Experiment gives RuTe2 (Pnnm) a volume of 22.66 Å³/atom (diffraction). At the PET-MAD-S 1.6 (machine-learned potential) level, marcasite-type ruthenium ditelluride shows a mean atomic volume of 23.1 Å³ per atom. According to PBEsol, CsRbSr2P2 (space group P4mm) has a mean atomic volume of 36.8 Å³ per atom. In experiments on unstrained Pt (Fm-3m), the volume is 15.09 Å³/atom (diffraction). At the PET-OMAD-S (machine-learned potential) level, platinum (space group Fm-3m) (+0.75% biaxial strain in the (111) plane) shows a mean atomic volume of 15.1 Å³ per atom. According to PET-OMat-S (machine-learned potential), half-Heusler ScPtSb (space group F-43m) has a mean atomic volume of 21.7 Å³ per atom. At the LDA level, NiCo2Si2 (space group P3m1) shows a mean atomic volume of 11.3 Å³ per atom. Experimentally, ZnTe (P63mc) has a volume of 27.59 Å³/atom (diffraction). At the r²SCAN+rVV10 level, wurtzite zinc telluride (space group P63mc) shows a mean atomic volume of 28.1 Å³ per atom. According to r²SCAN+D3(BJ), Sc4SSeTe4 (space group Pm) has a mean atomic volume of 27.5 Å³ per atom. According to PET-MAD-S 1.6+D3(BJ) (machine-learned potential), K4InI5 (space group I4/m) has a mean atomic volume of 42.5 Å³ per atom. At the PET-OMat-S (machine-learned potential) level, Mg2CdSc6Zn3 (space group Cmmm) shows a mean atomic volume of 20.8 Å³ per atom. At the AM05 level, CsNaLiTaS4 (space group I-4) (at 3 GPa) shows a mean atomic volume of 25.0 Å³ per atom. At the r²SCAN+rVV10 level, A15 Mo3Sn (space group Pm-3n) shows a mean atomic volume of 16.5 Å³ per atom. At the r2SCAN level, CdHg3S3Te (space group Pmn21) shows a mean atomic volume of 28.0 Å³ per atom. According to r2SCAN, Sc4SbTe4 (space group C2/m) (-2% uniaxial strain along [001]) has a mean atomic volume of 27.7 Å³ per atom. According to r2SCAN, wurtzite-derived Zn2PN3 (+2% biaxial strain in the (010) plane) has a mean atomic volume of 10.7 Å³ per atom. According to PBEsol+D3, InGaSTe (space group P-3m1) (-0.5% biaxial strain in the (0001) plane) has a mean atomic volume of 26.5 Å³ per atom. At the N12 level, Hg2SnGeP4 (space group I-4) shows a mean atomic volume of 23.4 Å³ per atom. At the rVV10 level, Sb4Te4SeS (space group P2/m) shows a mean atomic volume of 31.6 Å³ per atom. In experiments on ZnSe (F-43m) at ambient pressure, the volume is 22.55 Å³/atom (diffraction). At the Stillinger-Weber (force field) level, zincblende zinc(II) selenide (space group F-43m) (at 2 GPa) shows a mean atomic volume of 22.1 Å³ per atom. At the PBEsol level, SnSi3 (space group Cmcm) (-1% biaxial strain in the (001) plane) shows a mean atomic volume of 22.8 Å³ per atom. According to LDA, XeF2 (space group I4/mmm) (at 6 GPa) has a mean atomic volume of 15.6 Å³ per atom. At the PET-OMat-S+D3(BJ) (machine-learned potential) level, In5N2P2As (space group Imm2) shows a mean atomic volume of 21.6 Å³ per atom. According to PET-OMat-S (machine-learned potential), KAgF2 (space group P63/mmc) (-3% biaxial strain in the (11-20) plane) has a mean atomic volume of 17.0 Å³ per atom. At the r²SCAN+SOC level, Ag2TiSeTe2 (space group Cmc21) shows a mean atomic volume of 29.3 Å³ per atom. At the r2SCAN level, Co2FeCu7 (space group Pm) shows a mean atomic volume of 11.4 Å³ per atom. According to r²SCAN+SOC, ScZr2 (space group I4/mmm) has a mean atomic volume of 23.6 Å³ per atom. At the vdW-DF3-opt1 level, SiGe (space group P3m1) shows a mean atomic volume of 21.4 Å³ per atom. In the lab, PbO2 (P42/mnm) shows a volume of 13.88 Å³/atom (diffraction). According to r2SCAN, lead(IV) oxide (space group I41/amd) has a mean atomic volume of 16.0 Å³ per atom. Experimentally, ScOBr (Pmmn) has a volume of 20.36 Å³/atom (293 K, diffraction). According to vdW-DF2, scandium oxybromide (space group C2/m) has a mean atomic volume of 21.3 Å³ per atom. According to PBEsol+D3, Ga2AlBN4 (space group P-42m) has a mean atomic volume of 9.7 Å³ per atom. According to rVV10, SnClI (space group C2/m) (remark: doubtful: it relaxed to a cell whose proportions differ from the given one's by over 8%) has a mean atomic volume of 35.2 Å³ per atom. At the r2SCAN level, BaMg2P2O8 (space group P-3) shows a mean atomic volume of 15.2 Å³ per atom. At the LDA level, LiScAuTl (space group F-43m) shows a mean atomic volume of 17.4 Å³ per atom.